Compound  Symmetry  Case  Functional  Remark  Result  expt.
WSe2  P63/mmc  neutral Se interstitial, under -1.2% of biaxial strain in the (0001) plane, 24-atom cell, W-rich  PBE+D3(BJ)  -  formation energy 5.30 eV  -
GaInS3  R-3, #148  -  GGA-PBEsol  doubtful  static dielectric constant 23.0  -
Cd2HgSTe2  Imm2, #44  (010) surface plane, t_film = 8.9 Å  GGA-PBEsol  -  electron affinity 4.46 eV  -
ordered ZnSi0.5Ge0.5As2  I-4, #82  Vac_{As} (q = 0), 40-site supercell, all Δμ = 0 relative to the elemental phases  r²SCAN+D3(BJ)  doubtful  formation energy 2.65 eV  -
CoRh  R-3m, #166  (10-11) surface plane, t_film = 9.0 Å  r²SCAN  doubtful: it includes the strain energy of another functional's geometry  surface energy 2.24 J/m²  -
rocksalt InN  Fm-3m, #225  -  PBE+D3  -  volume 12.8 Å³ per atom  InN (P63mc): volume 15.39 Å³/atom (diffraction)
antifluorite Br6K2Os  -  Cl_{Br}, 1 in every 24 substituted  r²SCAN  doubtful: the result may have an error that comes from the set-up or the analysis  density of states within about 0.4 eV of the Fermi level 0.312 states/eV per atom  -
Sb4SeS3I4  Pm  -  PET-OMat-S+D3(BJ) (machine-learned potential)  -  formation energy -0.53 eV per atom  -
YFeNi2Pt2  Amm2  -  r²SCAN  doubtful: it includes the strain energy of another functional's geometry  energy of mixing from YFeNi4 and YFePt4 in the P-6m2 structure -131.3 meV/atom  -
AuCuSn2  P-3m1  (10-10) surface, 7.3 Å film  GGA-PBE  -  work function 4.20 eV  -
rutile F2Mg  -  F_{i} (q = 0), supercell of 24 atoms  r²SCAN  -  calculated widest gap near the Fermi level 5.966 eV; calculated gap between filled and empty levels 2.111 eV  undoped F2Mg (P42/mnm): optical gap 11.8 eV (single crystal, approximate one-photon absorption edge)
Al7In2Ni6  R3, #146  -  GGA-PBEsol  -  density of states within about 0.4 eV of the Fermi level 0.300 states/eV per atom  -
C  Fmmm, #69  isolated sheet, 4 monolayers  r²SCAN+rVV10  -  work function 4.38 eV  C (graphene monolayer, P63/mmc): work function 4.4 eV (monolayer, UPS)
Pb6Zr3Ti3O17Cl  Cm  -  r²SCAN  -  largest spin moment on one atom 0.216 μB  -
GeO6Sr2Ti  Fm-3m, #225  P_{O}, 1 in every 24 substituted  GGA-PBEsol  -  mean distance from the doped site to its 2 nearest neighbours 2.182 Å; change in volume per atom 4.366 %  -
Co2NiSi6  P-3m1, #164  (11-20) surface plane, t_film = 7.5 Å  GGA-PBEsol  -  mean distance to the nearest neighbour 2.290 Å; distance between the film's outermost nuclei 5.781 Å; shortest distance between two atoms 2.256 Å  -
Al2PSb  R3m  -  MACE-MPA-0 (machine-learned potential)  -  volume 24.7 Å³ per atom  -
orthorhombic tridymite (SiO2)  C2221  (110) surface, 13.1 Å film  GGA-PBEsol  -  calculated band gap 2.12 eV  bulk SiO2 (quartz, P3121): band gap 9.0 eV (approximate)
ordered Mg0.5Cd0.25Hg0.25I2  Pm, #6  -  PBE+D3(BJ)  -  mean distance from Hg to its 4 nearest neighbours 2.841 Å; mean distance from Cd to its 4 nearest neighbours 2.811 Å  -
CoSn2  I4/mcm, #140  (101) surface plane, t_film = 8.3 Å  GGA-PBE  -  mean distance to the nearest neighbour 2.616 Å; distance between the film's outermost nuclei 6.906 Å; shortest distance between two atoms 2.556 Å  -
In  Im-3m, #229  (110) surface plane, t_film = 13.5 Å  RPBE  doubtful  density of states within about 0.2 eV of the Fermi level 0.530 states/eV per atom  -
CCr2NNb2  P4mm, #99  (110) surface plane, t_film = 4.3 Å  r²SCAN  doubtful  density of states within about 0.2 eV of the Fermi level 0.497 states/eV per atom  -
2H-SiC  P63mc  neutral C vacancy, 36-atom cell  GGA-PBE  doubtful  net spin moment of the cell 2 μB  -
O4SnZn2  Pbam, #55  -  GGA-PBEsol  -  bulk modulus 161 GPa  O4SnZn2 (inverse cubic spinel, Fd-3m): bulk modulus 150 GPa (300 K, high-pressure synchrotron powder XRD)